{"formula": "TiV2", "case": "(110)-oriented slab, thickness ≈ 9 Å, Hf substituted for the outermost Ti", "xc": "HSE06", "computed energy band gap [eV]": 0.00}
{"formula": "LaZnPS", "sg": "R-3m", "case": "(11-20)-oriented surface, thickness t = 6.5 Å", "xc": "r2SCAN", "computed energy band gap [eV]": 1.47}
{"formula": "KBiS2", "sg": "P-3m1", "experimental value": "KBiS2 (R-3m): band gap = 1.55 eV (powder, diffuse reflectance)", "xc": "HSE06", "computed energy band gap [eV]": 1.92}
{"formula": "Ba2Ca3Ag2", "sg": "C2/m", "case": "(001)-oriented surface, thickness t = 8.8 Å", "xc": "HSE12s", "computed energy band gap [eV]": 0.00}